Simulation summary

r²SCAN+D3(BJ)-ATM gives tetragonal Ca4Bi2O (I4/mmm, tetragonal) (shear strain of +4.5% between the [100] and [001] directions) (remark: without LO-TO splitting) a top zone-centre optical mode of 328 1/cm.

r²SCAN gives FeB-type TiSi (Pnma) (remark: without LO-TO splitting) a top zone-centre optical mode of 464 1/cm.

SevenNet-0 (machine-learned potential) gives orthorhombic MgCuO2 (Cmme, orthorhombic) (remark: without LO-TO splitting) a top zone-centre optical mode of 489 1/cm.

HISS gives TaNbSiC3 (P3m1) (remark: without LO-TO splitting) a top zone-centre optical mode of 777 1/cm.

GGA-PBEsol predicts that monoclinic Ba2N2Br (C2/c, monoclinic) (-1.6% uniaxial deformation along [100]) (remark: without LO-TO splitting) has a top zone-centre optical mode of 1313 1/cm.

PBEsol+D3 gives cubic Cs3SeO4H (P-43m, cubic) (remark: without LO-TO splitting) a top zone-centre optical mode of 735 1/cm.

GGA-PBEsol gives BaWSe4 (I41/amd) (+2% biaxial strain in the (001) plane, other dimensions held) (remark: without LO-TO splitting) a top zone-centre optical mode of 314 1/cm.

r²SCAN predicts that monoclinic BaSe2Te (Cc, monoclinic) (remark: doubtful: it relaxed to a cell whose proportions differ from the given one's by over 8%; without LO-TO splitting) has a top zone-centre optical mode of 218 1/cm.

MACE-MPA-0 (machine-learned potential) gives rhombohedral Sr2CN2O (R-3m, rhombohedral) (remark: without LO-TO splitting) a top zone-centre optical mode of 2108 1/cm.

PET-OMat-S (machine-learned potential) gives orthorhombic HfAl5 (Cmmm, orthorhombic) (+1% uniaxial deformation along [001]) (remark: without LO-TO splitting) a top zone-centre optical mode of 298 1/cm.

GGA-PBEsol gives hexagonal LaCu2Al3 (P6/mmm, hexagonal) (remark: without LO-TO splitting) a top zone-centre optical mode of 416 1/cm.

SevenNet-l3i5 (machine-learned potential) predicts that cubic Cs2NaZnF6 (Fm-3m, cubic) (at 16 gigapascals) (remark: without LO-TO splitting) has a top zone-centre optical mode of 512 1/cm.

PET-OMAD-S (machine-learned potential) predicts that cubic magnesium silicide (Mg2Si) (Fm-3m, cubic) (remark: without LO-TO splitting) has a top zone-centre optical mode of 278 1/cm. As measured, it has a highest zone-centre phonon of 267 cm⁻¹ (at 300 K).

GGA-PBEsol predicts that tetragonal LaVO4 (I41/amd) (at 1.5 GPa) (remark: without LO-TO splitting) has a top zone-centre optical mode of 879 1/cm. As measured, LaVO4 (monazite, P21/c) at ambient pressure has a highest zone-centre phonon of 881 cm⁻¹ (infrared).

r²SCAN gives Ti2InC MAX phase (remark: without LO-TO splitting) a top zone-centre optical mode of 632 1/cm.

GGA-PBEsol gives monoclinic BaSr2Mg2O5 (C2/m, monoclinic) (remark: without LO-TO splitting) a top zone-centre optical mode of 481 1/cm.